MnNiO8Te2 in P-3m1 / mTASK / calculated band gap: 1.07 eV
Mn4CoAl5 intermetallic in P4/mmm, (001) biaxial strain, ε = +0.5% / DFT (r2SCAN) / reflectance at 589 nm: 48.51 % / refractive index at 589 nm: 2.636 / extinction coefficient at 589 nm: 2.694 / refractive index at 193 nm: 2.025 / extinction coefficient at 193 nm: 2.341
MnNi6Ga intermetallic in P4/mmm, -2.4% axial strain along [001] at fixed cross-section / LAK / net magnetic moment: 0.87 μB per atom
NbSn intermetallic in I4/mmm / vdW-DF-cx / calculated band gap: 0.00 eV
Cu3Bi in I4/mmm / PET-OMat-S (machine-learned potential) (remark: doubtful: the cell is unstable against strain in DFT) / elastic constant C11: 125.0 GPa / elastic constant C12: 62.54 GPa / elastic constant C13: 74.35 GPa / elastic constant C33: 120.9 GPa / elastic constant C44: -36.64 GPa
Ti3Ru in Fm-3m, at 5 GPa / AM05 / density of states within about 0.2 eV of the Fermi level: 1.703 states/eV per atom / mean Fermi velocity: 3.226 10⁵ m/s / largest spin moment on one atom: 0.001 μB
MgSc2Ir intermetallic in P4/mmm, (110) biaxial strain, ε = -0.5% / HSE12s / calculated band gap: 0.00 eV
HfFeSb (hafnium iron antimonide) in P63mc / DFT (LDA) (remark: doubtful: it includes the strain energy of another functional's geometry) / formation energy: -0.45 eV per atom
Sr2LuBiO6 (strontium lutetium bismuth oxide) in C2/m, (010) biaxial strain, ε = +1.6% / hybrid DFT (HSE06) / lattice constant a: 10.34 Å / lattice constant b: 5.852 Å / lattice constant c: 6.023 Å / density: 7.304 g/cm³ / mean distance to the nearest neighbour: 2.198 Å / shortest distance from Lu to its first shell of neighbours: 2.202 Å
Co3Pt3Cu intermetallic in Cm, sheared by +2.25% between the [001] and [010] axes / PET-OMat-S (machine-learned potential) / energy relative to the unstrained cell: 2.277 meV/atom / shear stress: 2.415 GPa
Cu3AgNb4O12 (copper silver niobium oxide) in P1, under 7.5 GPa / DFT (r2SCAN) / calculated band gap: 0.84 eV
RuCo3Ni2 in Amm2 / DFT (r2SCAN) / bulk modulus: 228 GPa
Ba3Mn2FeO9 (barium manganese iron oxide) in P3m1 / PBEsol+DMFT / largest lasting moment of a d shell in the paramagnet: 3.746 μB / largest instantaneous moment of a d shell: 3.905 μB
K3MgZn2As3O12 in C2 / PBEsol0 / calculated smallest direct gap: 5.912 eV
YCr2AlO6 (yttrium chromium aluminum oxide) in R3, R3-ordered, unlike-pair fraction 62% / r2SCAN+rVV10 (remark: not the ground state) / net magnetic moment: 0.60 μB per atom
Ca2RhO4 (calcium rhodium oxide) in I4/mmm / DFT-PBEsol / density of states within about 0.2 eV of the Fermi level: 0.444 states/eV per atom / spin polarisation near the Fermi level: -28.26 % / largest spin moment on one atom: 0.626 μB
GeO4Sn in I-4m2 / hybrid DFT (HSE06) / density: 5.922 g/cm³ / mean distance to the nearest neighbour: 1.913 Å / lattice constant a: 3.850 Å / lattice constant c: 9.658 Å / mean distance from the Sn site to its 6 nearest neighbours: 2.029 Å
PdPt3Si4 (palladium platinum silicide) in Cc / DFT (r2SCAN) / density: 11.13 g/cm³ / mean distance to the nearest neighbour: 2.420 Å / lattice constant a: 7.164 Å / lattice constant b: 11.20 Å / lattice constant c: 6.969 Å / β of the conventional cell: 120.9 °
Sn2Te3 (tin telluride) in R-3m, cell parameters taken from Pt2Te3 / HSEsol (remark: doubtful) / density of states within about 0.2 eV of the Fermi level: 0.295 states/eV per atom
FePt2Ni3 in Pmmm, at 4 GPa / DFT (r2SCAN) / density of states within about 0.2 eV of the Fermi level: 0.824 states/eV per atom / spin polarisation near the Fermi level: -56.97 % / largest spin moment on one atom: 3.146 μB
Zr2HfPdSi4 in Pm / DFT-PBEsol / volume: 16.6 Å³ per atom
Ti2WCu6 intermetallic in P6/mmm / DFT (r2SCAN) / volume: 12.9 Å³ per atom
Sn2MnSe3S3 in Cm, +0.5% biaxial strain in the (001) plane / HISS / net magnetic moment: 0.33 μB per atom
Fe5Al3 intermetallic in Im-3m, +2% equibiaxial strain in (001), other strain components zero / DFT (LDA) / density of states within about 0.2 eV of the Fermi level: 0.981 states/eV per atom / spin polarisation near the Fermi level: -41.01 % / largest spin moment on one atom: 2.125 μB / magnetocrystalline anisotropy (positive for an easy axis): 0.009 meV/atom / magnetocrystalline anisotropy per volume (positive for an easy axis): 0.122 MJ/m³ / orbital moment of the most magnetic element: 0.033 μB
Cd7HgSeTe7 in Pmm2 / DFT-PBEsol / formation energy: -0.36 eV per atom
CdGe2MgRh8Zn4 in I4/mmm / DFT-PBEsol / calculated band gap: 0.00 eV
Rb2NiCl5 (rubidium nickel chloride) in I4mm / DFT-PBEsol / elastic Debye temperature: 163.5 K
Si in C2/m / PET-OMat-S (machine-learned potential) (remark: without LO-TO splitting) / highest zone-center phonon frequency: 522 cm⁻¹ [measured: Si (diamond cubic, Fd-3m): highest zone-centre phonon = 520 cm⁻¹ (single crystal, micro-Raman)]
Ti5TaCo6 intermetallic in Cmmm / DFT (r2SCAN) / lattice constant a: 4.244 Å / lattice constant b: 12.73 Å / lattice constant c: 6.008 Å / density: 7.918 g/cm³ / mean distance to the nearest neighbour: 2.587 Å
Ge3Ir7Si in P-6m2 / OFR2 / density of states within about 0.4 eV of the Fermi level: 0.547 states/eV per atom
HfTi2Se6 (hafnium titanium selenide) in P-31c / v2-sregTM / density of states within about 0.4 eV of the Fermi level: 0.282 states/eV per atom
Cu2O3S in P21/c, (010) biaxial strain, ε = -0.8% / DFT (r2SCAN) / volume: 11.3 Å³ per atom